Computed values

According to rev-vdW-DF2, monoclinic ordered WS1.5Se0.5 in P2/m, no. 10 has a cell parameter a of 5.541 Å, a b-axis lattice constant of 3.203 Å, a lattice constant c of 12.61 Å, a ρ_calc of 8.058 g/cm³, a mean distance to the closest neighbouring atom of 2.435 Å and a conventional unit cell angle β of 90.49 degrees.

According to DFT (PBE), Zn substituting for Ni (site 1 of 2) in InSbNi2O6 in R3 (25% Zn) (remark: not the ground state) has a cell parameter a of 5.309 Å, a lattice constant c of 14.19 Å, a mean dopant-site bond length (CN = 6) of 2.153 Å and a volume change per atom of 0.881 %.

According to DFT (PBE), HfSiC2 in R3m has a cell parameter a of 3.310 Å and a lattice constant c of 16.79 Å.

At the DFT (PBE) level, orthorhombic Co2AlO4 in Imma, no. 74 shows a cell parameter a of 5.736 Å, a b-axis lattice constant of 5.755 Å and a lattice constant c of 8.135 Å.

At the DFT (PBE) level, Ce substituting for Si (site 3 of 4) in GeSi2N4 in Pm (1 in 8) shows a cell parameter a of 7.911 Å, a b-axis lattice constant of 3.057 Å, a lattice constant c of 8.084 Å, a mean dopant-site bond length (CN = 4) of 2.125 Å and a volume change per atom of 6.780 %.

At the DFT (PBE) level, N substituting for O in Ba2CaOsO6 in Fm-3m (16.7% N) shows a cell parameter a of 8.476 Å, a mean separation between the doped site and its nearest neighbour (NN) of 1.752 Å and a volume change per atom of 1.235 %.

According to r2SCAN meta-GGA, arsenic substituting for germanium (AsGe) in trigonal ordered Si0.5Ge0.5 in P3m1, no. 156 (1 in 18) has a cell parameter a of 3.917 Å, a lattice constant c of 6.409 Å, a mean dopant-site bond length (CN = 4) of 2.436 Å and a volume change per atom of -0.055 %.

At the DFT (PBEsol) level, Sb substituting for Ta (site 2 of 3) in TaVN2 in P-6 (11.1% Sb) shows a cell parameter a of 5.057 Å, a lattice constant c of 5.702 Å, a mean dopant-site bond length (CN = 6) of 2.316 Å and a volume change per atom of 1.900 %.

At the r2SCAN meta-GGA level, rhombohedral ordered Mg0.5Zn0.5O in R-3m, no. 166 shows a cell parameter a of 2.997 Å and a lattice constant c of 29.33 Å.

According to r2SCAN meta-GGA, germanium substituting for aluminum (GeAl) (next to 3 As and 1 P) in trigonal Al3As2P in P3m1, no. 156 (1 in 12) has a cell parameter a of 3.973 Å, a lattice constant c of 9.701 Å, a mean dopant-site bond length (CN = 4) of 2.468 Å and a volume change per atom of 0.264 %.

In the lab, MgSO4 (Cmcm) shows a = 5.175, b = 7.876, c = 6.495 Å (300 K, diffraction, on the paper's own axes). At the r2SCAN meta-GGA level, α-magnesium sulphate shows a cell parameter a of 5.171 Å, a b-axis lattice constant of 7.875 Å and a lattice constant c of 6.426 Å.

At the DFT (PBEsol) level, hexagonal SnC (tin carbide) in P63mc, no. 186 shows a cell parameter a of 3.553 Å and a lattice constant c of 17.42 Å.